Computed values

LiBaMnAs2 (space group I-4m2) | DFT-r2SCAN | excess volume of the spin-polarised over the non-spin-polarised state: 8.57 % | unit-cell deformation Σ_M between spin-polarised and non-spin-polarised structures: 2.20 %
Ba2Fe5O10 (space group P1) | r2SCAN+U | calculated E_gap: 0.7 eV
Co3Mn2O6(OH)4 (space group Cm) | r2SCAN+rVV10 | total magnetic moment per atom: 0.0 μB/atom
antiperovskite Mn3PtN (space group Pm-3m) | DFT-PBE | total magnetic moment per atom: 0.0 μB/atom
NaVO(PO4) (space group P21/c) | DFT-r2SCAN | V/N: 11 Å^3/atom; vs experiment: volume 11.10 Å³/atom (293 K, diffraction)
TaNbS2Cl6 (space group P-1), compare: mixture | DFT-PBE | equilibrium volume V_0 (GGA-PBE): 32.96 Å^3/atom | energy of formation calculated with the PBE functional: -1.234 eV per atom
Cs2UBr6 (space group I4/mmm) | r2SCAN+rVV10 (remark: the magnetic order is undecided) | max. atomic moment: 1.98 μ_B | magnetisation μ_0M: 0.00 T | energy advantage of parallel spin alignment over the best alternative arrangement: 0.0 meV per magnetic atom
Sr2CuAlO4 (space group P4/mmm) | DFT-HSE06 | calculated lowest direct bandgap: 3.36 eV
YPtZn2 (space group Cmcm) | DFT-r2SCAN | V/N: 18 Å^3/atom
BaCo2ThO6 (space group P21/m) | r2SCAN+U | D_calc: 8.26 g/cc
Ag2Se (space group Fd-3m) | DFT-HSE06 | calculated lowest direct bandgap: 3.41 eV; vs experiment: Ag2Se (P212121): band gap 0.15 eV
Li2Mg3CuAs3 (space group P3m1) | DFT-r2SCAN | E_form: -0.7 eV per atom
Lu2Fe17 (space group R-3m) | PET-OMat, harmonic, on a structure that the potential relaxed and DFT didn't | lowest Γ-point optical phonon frequency from a machine-learned potential (negative if imaginary): 76 cm-1 | ω_max(Γ) (MLIP, no LO-TO splitting): 360 cm-1 | phonon ω_min over cell-doubling q (ML potential, < 0 if imaginary): 62 cm-1 | most negative phonon frequency (MLIP, 0 if no imaginary modes): 0 cm-1 | highest phonon wavenumber calculated with a machine-learning force field: 378 cm-1 | average vibrational frequency calculated with a machine-learned force field: 188 cm-1
NaAgF2 (space group P63/mmc) | DFT-HSE06 | calculated E_gap: 3.5 eV
ZnCoTe2O6 (space group P21) | r2SCAN+U | E_form: -1.3 eV per atom
Cd2HfSnO6 (space group R3) | r2SCANh | E_form: -2.2 eV per atom
Gd2MgPd2 (space group P4/mbm) | DFT-r2SCAN | V/N: 23 Å^3/atom
CaCO3 (space group P212121) | DFT-r2SCAN | V/N: 12 Å^3/atom; vs experiment: volume 12.11 Å³/atom (diffraction)
Cd(NH3)I2 (space group R3m) | optB86b-vdW | energy cost of exfoliation per unit area (ΔE_exf): 35.5 meV/Å^2
PdCrCl6 (space group P2/c) | PBEsol+DMFT at 600 K | share of the density of states projected onto magnetic ions at the poorer edge of that gap: 39 %
CrVO4-type TlPO4 | DFT-PBE | total magnetic moment per atom: 0.0 μB/atom
ZrCoGeO (space group P4/nmm) | DFT-r2SCAN | total magnetic moment per atom: 0.0 μB/atom
Ti2GeO6 (space group C2) | DFT-r2SCAN | D_calc: 2.22 g/cc | signed distance to the hull of all other phases (positive above): 147 meV atom⁻¹ | atomisation energy per atom: 6.04 eV per atom
MnCr2TiS6 (space group P-31m) | r2SCAN+rVV10 | V/N: 18 Å^3/atom